Simulation summary

Crystal  Space group  Case  Functional  Remark  Result  measured
trigonal Co3Ni2Pd  P3m1  (11-20) slab, 3.8 Å thick layer  SOGGA  -  density of states within about 0.2 eV of the Fermi level 1.439 states/eV per atom; spin polarisation near the Fermi level -72.35 %; largest spin moment on one atom 2.015 μB  -
monoclinic ordered Mg0.25Zn0.75WO4  P2  neutral Zn antisite on the W site (site 1 of 3), 24-atom simulation cell, with respect to the elemental phases  LDA  doubtful: it includes the strain energy of another functional's geometry  formation energy 11.2 eV  -
cubic AlIrMn2  F-43m  -  LDA  -  net magnetic moment 1.6 μB per atom  -
orthorhombic Ru3Sc2Si3Ti  Amm2  -  vdW-DF3-opt2  -  computed band gap 0.0 eV  -
trigonal Co5RhRu2  P3m1  Ni-on-Co substitution (next to 12 Co), 20% Ni doping  HSE06  -  density of states within about 0.4 eV of the Fermi level 0.509 states/eV per atom; spin polarisation near the Fermi level -27.96 %; net spin moment of the cell 11.7 μB; largest spin moment on one atom 2.256 μB  -
tetragonal PdPt4Zn5  P4/mmm  (110) slab, 8.0 Å thick layer  HISS  doubtful: it includes the strain energy of another functional's geometry  surface energy 1.8 J/m²  -
monoclinic ordered Mg0.25Hg0.25Zn0.5Se  Cm  Ga-on-Hg substitution, substituted fraction x = 1/4  HSE06  -  computed widest gap near the Fermi level 1.360 eV; computed gap between filled and empty levels 0.000 eV  -
tetragonal Al4CoIr2Ni  P4/mmm  neutral Al antisite on the Ni site, 32-atom simulation cell, with respect to the elemental phases  r²SCAN  -  formation energy 1.4 eV  -
trigonal AlFe2  P-3m1  -  r²SCAN  -  volume 12 Å³ per atom  -
monoclinic BiHO6Se2  Cc  two-dimensional (2D) nanosheet, layer number N = 1  r2SCAN+D3(BJ)  -  cleavage energy 0.3 J/m²  -
hexagonal As2CuPdSr2  P-6m2  (11-20) slab, 4.2 Å thick layer  r²SCAN  -  work function 3.5 eV  -
monoclinic Cu4Pd  C2/m  -  PET-OMat-S (machine-learned potential)  -  volume 13 Å³ per atom  Cu4Pd (P42/m): volume 12.44 Å³/atom (diffraction)
Li2SiTeSe2  Cmc21  -  HSE06  -  volume 25 Å³ per atom  -
Au3Sn2  Fdd2  (010) surface, 10.4 Å film  PBEsol  -  work function 4.4 eV  -
monoclinic CuGeO3  P2_1/c  (010) slab, 13.5 Å thick layer  r²SCAN  doubtful: two programs disagree under PBEsol  largest spin moment on one atom 0.689 μB  -
CoO8Cl2  -  Br substituting for Cl in a sheet, 1 in 6  HSE12s  doubtful  electron affinity 4.7 eV  -
triclinic ordered Sn0.5Si0.5SSe  P1  -  r2SCAN+D3(BJ)  -  volume 22 Å³ per atom  -
tetragonal IrNi2  I4/mmm  Cu-on-Ni substitution, substituted fraction x = 1/18  PET-OMat-S (machine-learned potential)  -  substitution energy 0.2 eV  -
tetragonal AgCu3Pt  I4mm  neutral Pt antisite on the Cu site (next to 9 Cu and 4 Pt), 25-atom simulation cell, with respect to the elemental phases  PET-OMat-S (machine-learned potential)  -  formation energy 0.0 eV  -
HfSnS2Te2  Imma  Sb substituting for Te, 1 in 8  rev-vdW-DF2  -  substitution energy 1.1 eV  -
Sc2IrCrO8  Cmmm  -  PBEsol+SOC  -  density of states within about 0.4 eV of the Fermi level 0.457 states/eV per atom; largest spin moment on one atom 1.354 μB; largest orbital moment on one atom, in size 0.083 μB  -
Mg2RhAl4Ge2  C2/m  neutral Ge vacancy, 36-atom cell, from the pure elements  PET-OMat-S (machine-learned potential)  -  formation energy 1.5 eV  -
ZrNb2VN4  Imm2  -  HSE06  -  density of states within about 0.2 eV of the Fermi level 0.311 states/eV per atom  -
trigonal Ga3In2NiY3  P31m  Zn-on-Ga substitution, substituted fraction x = 1/9  LDA  doubtful: it includes the strain energy of another functional's geometry  substitution energy 0.3 eV  -